Within DFT-r2SCAN, the (001) face of CaBiTaO5 (No. 61) is found to have an ionization energy of 6.52 eV.
The (0001) face of HfNi6Si4 (No. 166) was studied in DFT-r2SCAN, where its non-dissociative NH3 adsorption energy with the r2SCAN functional equals -0.43 eV.
Zr3TaZn8 (No. 160) was studied in DFT-r2SCAN, where its E_form of the lowest-energy stoichiometric antisite pair equals -0.13 eV.
When La2ZnRhO6 (P21/c) is measured, the volume is 12.50 Å³/atom (diffraction). Within DFT-r2SCAN, double perovskite La2ZnRhO6 is found to have a V/N of 12.5 Å³ per atom.
CeTiGe (No. 139) was studied in DFT-r2SCAN, where its bulk elastic modulus equals 73 GPa.
Within DFT-r2SCAN, GeSi15F64 (No. 215) is found to have a magnetization M of 0.00 Bohr magnetons per atom.
Within r²SCAN+rVV10, the (001) face of Bi2OS2 (No. 129) is found to have an ionization energy of 5.13 eV.
Within r²SCAN+rVV10, ZrMoO4 (No. 13) is found to have a heat of formation of -2.83 eV/atom.
Within r²SCAN+rVV10, Li2BaMg2Ge2 (R-3m) is found to have a heat of formation of -0.51 eV/atom.
Ag4Zn3Al2 (No. 2) was studied in BEEF-vdW, where its heat of formation equals -0.02 eV/atom.
Co_Ga in GaN was studied in the study of a defect (r²SCAN, against HSE06's band edges), where its energy of formation of the defect with the Fermi energy at the gap centre, in the growth limit that favours it equals 2.51 eV.
Within DFT-HSE06, Cd3ZnS4 (I-42m) is found to have a heat of formation of -0.82 eV/atom.